DFT results

We ran DFT (r2SCAN) on CoSb3 (Im-3) (remark: without LO-TO splitting) and found that its top optical phonon is 268 cm⁻¹. When CoSb3 (Im-3) is measured, the highest zone-centre phonon is 275 cm⁻¹ (skutterudite, highest infrared-active F_u mode, far-infrared spectroscopy).
We ran DFT (LDA) on CdZnO2 (P-4m2) (+1.2% biaxial strain in the (001) plane) (remark: without LO-TO splitting) and found that its top optical phonon is 515 cm⁻¹.
We ran PET-OMAD-S (machine-learned potential) on trigonal In2Al2PSb3 (#156) (remark: without LO-TO splitting) and found that its top optical phonon is 403 cm⁻¹.
When SiC (P3m1) (+1% uniaxial strain along [0001]) is calculated with DFT-PBEsol (remark: without LO-TO splitting), the top optical phonon is 905 cm⁻¹. In the lab, unstrained SiC (3C (zinc blende), F-43m) shows a highest zone-centre phonon of 797.5 cm⁻¹ (292 K, FTIR reflectance).